Calculated properties

1. tetragonal Br4 Cs2 I2 Sn1 in I4/mmm, #139: HSE06 computed least direct gap 1.55 eV; vs experiment: Br4 Cs2 I2 Sn1 (alloy, Fm-3m): band gap 1.63 eV (film, from diffuse reflectance spectra)
2. orthorhombic As1 Cu1 Hg2 Se4 in Cmc2₁, #36: HSE06 computed least direct gap 1.29 eV, computed band gap with spin-orbit coupling 1.28 eV
3. hexagonal Cd1 F6 Hg1 Sr1 in P-6, #174: r²SCAN computed least direct gap 3.51 eV
4. LiNbN2 in P21/m: r2SCANh computed least direct gap 2.36 eV, density 5.08 g/cm³
5. Ca2FeMoO6 in P21/c: r2SCAN+U computed least direct gap 1.10 eV
6. Ba2Ge in Pnma: HSE06 computed least direct gap 0.30 eV
7. monoclinic Cr3 Cs2 S4 in Cm, #8: r²SCAN computed least direct gap 0.94 eV
8. tetragonal Ba1 Bi2 F4 O2 in I4/mmm, #139: HSEsol computed least direct gap 4.39 eV, computed band gap with spin-orbit coupling 3.40 eV, density 7.66 g/cm³, energy above competing phases 44 meV/atom
9. rhombohedral Lu2 Te3 in R-3m, #166: HSE06 computed least direct gap 2.38 eV
10. KClO4 in Pnma: HSE06 computed least direct gap 8.18 eV; vs experiment: band gap 6.0 eV (approximate value)
11. double perovskite La₂NiPtO₆: GGA-PBE computed least direct gap 0.77 eV
12. rhombohedral Li11 Mg2 N5 in R3m, #160: HSE06 computed least direct gap 2.85 eV
13. orthorhombic Cu2 Ge1 K2 S4 in I222, #23: HSE06 computed least direct gap 2.32 eV, density 3.30 g/cm³, energy above competing phases 38 meV/atom
14. LuBi3O4Se2 in P4mm: HSE06+D3 computed least direct gap 2.09 eV, density 9.90 g/cm³
15. orthorhombic La1 Na1 Sr2 Te4 in Cmmm, #65: HSE06 computed least direct gap 1.45 eV
16. NaAgZn2F6 in Fm-3m: HSE06 computed least direct gap 4.45 eV